Calculations on Ga5Cd3Mg [Fmm2, no. 42] (under +3.6% shear between [100] and [001]) with HSE yield a calculated band-gap energy of 0.0 eV.
Calculations on C11H7AuIN [P-1, no. 2] (pressure: 4 GPa) with HSE06+D3(BJ) yield a calculated band-gap energy of 2.9 eV.
With r2SCAN50, we obtain for SiC [P3m1] (-1% biaxial strain in the (11-20) plane) a calculated band-gap energy of 5.1 eV. In experiments on unstrained SiC (phase not stated), the band gap is 3.2 eV.
With HSE, we obtain for Hf3Si4C7 [R3m, no. 160] (lattice fixed to that of Ti3Si4C7) a calculated band-gap energy of 1.4 eV.
With r²SCAN, we obtain for wurtzite InSb [P63mc] (remark: doubtful: the gap is so narrow that the bands may be crossed or inverted) a calculated band-gap energy of 0.1 eV. Experiment gives InSb (F-43m) a band gap of 0.17 eV (298 K, direct).
Calculations on TiSi2O6 [C2, no. 5] with GW (G₀W₀@PBEsol) yield a calculated band-gap energy of 7.3 eV.
Calculations on Mo3HfS6Te2 [P3m1, no. 156] with rev-vdW-DF2 yield a calculated band-gap energy of 0.0 eV.
Calculations on BaRu2Sb2 [I4/mmm] with HSE yield a calculated band-gap energy of 0.0 eV.
Calculations on AlScAgLiS4 [I-4, no. 82] (lattice fixed to that of LiAgAlGaS4) with r²SCAN yield a calculated band-gap energy of 2.7 eV.
Calculations on RbInI4O12 [C2] with HSE yield a calculated band-gap energy of 4.7 eV.
With HSE, we obtain for Ti2SiWC4 [P3m1, no. 156] a calculated band-gap energy of 0.0 eV.
With HSE, we obtain for GaAl6NAs6 [Cm] (-2.4% uniaxial strain along [100]) a calculated band-gap energy of 1.2 eV.
With r²SCAN, we obtain for Ag2ZnSiSe2Te2 [C2] (+2% uniaxial strain along [100], other dimensions held) a calculated band-gap energy of 0.6 eV.
With HSE, we obtain for CaSiSe3 [Pm-3m, no. 221] a calculated band-gap energy of 0.0 eV.
Calculations on Pt3CoFe4B4 [Amm2, no. 38] with r²SCAN yield a calculated band-gap energy of 0.0 eV.
Calculations on ZrScNO2 [Imma, no. 74] with SCAN yield a calculated band-gap energy of 0.6 eV.
Calculations on IrMn2O4 [Imma, no. 74] (Imma-type order, 62% pairs of dissimilar atoms) with BLYP (remark: not the ground state) yield a calculated band-gap energy of 0.0 eV.
Calculations on NiPtW6 [P4/mmm, no. 123] with r²SCAN yield a calculated band-gap energy of 0.0 eV.
With PBEsol+SOC, we obtain for Fe3CoMnNi [P4mm] (+1.6% biaxial strain in the (001) plane, other dimensions held) a calculated band-gap energy of 0.0 eV.
Calculations on wurtzite-derived Mg2PN3 (-0.75% axial strain in the [001] direction) with WC yield a calculated band-gap energy of 3.8 eV. Measurements on unstrained Mg2PN3 (Cmc21) find a band gap of 5.0 eV (powder, diffuse reflectance).
With HLE16, we obtain for Mg3ZnS4 [P-43m] a calculated band-gap energy of 4.4 eV.
Calculations on RuZrSi [Pnma, no. 62] with vdW-DF-cx yield a calculated band-gap energy of 0.0 eV. As measured, RuZrSi (Fe2P type, P-62m) has a band gap of 0 eV (a metal, no gap).
With LDA, we obtain for TiCaGe2O7 [C2, no. 5] a calculated band-gap energy of 3.2 eV.
Calculations on InGa3P4 [P3m1] with vdW-DF-cx yield a calculated band-gap energy of 0.9 eV.